Calculated properties

compound & space group & case & functional & remark & result & expt. \\
\hline
Tl in the Cu matrix at −0.5 GPa and a temperature of 300 °C & - & - & our DFT code (LDA) & positive pressure is hydrostatic tension & solute's relaxation volume 11.8 Å³; attempt frequency 2.20 THz; activation energy of the solute's diffusion 1.76 eV; log10 of the solute's D in cm²/s -17.50 & - \\
Ca3Zr2Ta2N8 & C2 & - & HSE06 & - & calculated least direct gap 2.24 eV & - \\
LaRhP & I41md & - & r²SCAN+rVV10 & - & volume 20 Å³/atom & - \\
MoS$_{2}$ (dopant: Nb, doping density: 10^20.67/cm³, growth: 1100 °C at anion share 0.85) & - & - & VASP (PBEsol with hybrid band edges) & an upper limit & log10 of the compensating charge per cm³ 12 & - \\
MoSb$_{2}$ (molybdenum antimonide) & C2/m & - & r2SCAN & - & density 8.75 g/cm³; energy above competing phases 6 meV/atom; cohesive energy 3.57 eV/atom; states at Fermi level 0.32 per eV per atom & - \\
Tl2ZnSe2 & P-4m2 & - & HSE06+D3 & - & calculated band gap 0.3 eV & - \\
La$_{3}$Fe$_{2}$H$_{13}$ (lanthanum iron hydride) & R3m & - & r2SCAN & - & net moment 0.0 μB/atom & - \\
CuI (dopant: Li, doping density: 10^19.5/cm³, growth: 350 °C at anion share 0.8) & - & - & VASP (PBEsol with hybrid band edges) & - & log10 of the holes per cm³ 19.21; acceptor level 0.150 eV & - \\
ScPd$_{3}$B (scandium palladium boride) & Pm-3m & - & r²SCAN+rVV10 & - & volume 15 Å³/atom & - \\
LaInI (lanthanum indium iodide) & R-3m & - & r2SCAN & - & energy of formation -1.2 eV/atom & - \\
Zr$_{2}$AlGe (zirconium aluminum germanide) & Amm2 & - & r2SCAN & - & volume 19 Å³/atom & - \\
Zr-Ni compound Zr$_{2}$Ni & I4/mmm & (103) facet, no spin & r2SCAN & - & surface energy 1.6 J/m2 & - \\
ZnO, doped with 10^18 cm⁻³ Li, grown at 800 °C with anion share 0.8 and 10^0 bar of hydrogen, annealed at 600 °C & - & - & HSE (33% exact exchange) with charged-cell correction & hydrogen from H2 or its compound with the anion, whichever gives it the lower chemical potential & acceptor level 0.499 eV & - \\
Rb2Zn3S4 & Ibam & - & r2SCAN & - & volume 24 Å³/atom & - \\
alpha-BaSn(PO$_{4}$)$_{2}$ & - & - & HSE06 & - & calculated band gap 5.9 eV & optical gap 3.65 eV (UV absorption edge, UV-Vis absorption) \\
Mg-Au compound MgAu$_{9}$ & P-3m1 & (20-21) facet & r2SCAN & - & surface energy 0.9 J/m2 & - \\
KCuTe (potassium copper telluride) & P6$_{3}$/mmc & - & r2SCAN & - & electronic permittivity by r2SCAN 6.53 & - \\
LaWN$_{3}$ (lanthanum tungsten nitride) & Ima2 & - & HSE06 & - & calculated band gap 1.4 eV & LaWN3 (R3c): band gap 1.2 eV (powder) \\
Be-ZIF with F at the 2-position and N at the 4- and 5-positions of the linker & - & - & r²SCAN-D4 & - & stiffness under even strain 15.8 GPa; density 0.971 g/cm³ & - \\
Br|Ge2|H at −2.2% strain with 15×10¹² electrons per cm² & - & - & r2SCAN & - & Stark shift of the gap 26 meV & - \\
In$_{4}$SnGe$_{3}$O$_{14}$ & R-3m & - & r2SCAN & - & energy of formation -1.8 eV/atom & - \\
ZnBeS2 & Pmc21 & - & DD-RSH-CAM with spin-orbit coupling & - & calculated band gap 5.1 eV & - \\
La-Ru-Pd compound La$_{2}$RuPd & Amm2 & (001) facet & RPBE & - & adsorption energy of N by RPBE -0.18 eV & - \\
ReAlSi (rhenium aluminum silicide) & Cmcm & - & r2SCAN & - & density 9.93 g/cm³; energy above competing phases 50 meV/atom; cohesive energy 5.74 eV/atom & - \\